perovskite KNiF3 (Pm-3m): calculated and measured properties

Thermal expansion at 300 K. Experiment gives 16.8 10⁻⁶/K (cubic, single crystal, 275.3 K, from smoothed lattice parameters, X-ray lattice parameter) and 18.1 10⁻⁶/K (cubic, single crystal, 295.6 K, from smoothed lattice parameters, X-ray lattice parameter). Calculations give 14.7 10⁻⁶/K with r2SCAN+U, quasi-harmonic to first order and 15.9 10⁻⁶/K with r2SCAN+U.

Néel temperature. Experiment gives 246 K (perovskite, single crystal) and 245 K (by SQUID magnetometry, on a single crystal). Calculations give 192 K with r2SCAN+U, 295 K with r2SCAN linear response, Monte Carlo and 192 K with r2SCAN+U fit to orders, Monte Carlo.

Band gap. In the lab it is 6.2 eV (cubic perovskite, approximate value). Calculations give 1.46 eV with PBE, 3.24 eV with r2SCAN, 1.45 eV with optB86b-vdW, 2.16 eV with revTPSS, 0.18 eV with LDA, 1.42 eV with vdW-DF3-opt2, 1.57 eV with BLYP, 1.61 eV with RPBE, 1.30 eV with PBEsol, 7.00 eV with PBE0, 1.62 eV with revPBE+D3, 3.37 eV with MS2, 3.25 eV with r2SCAN+D4 and 6.20 eV with HSE06.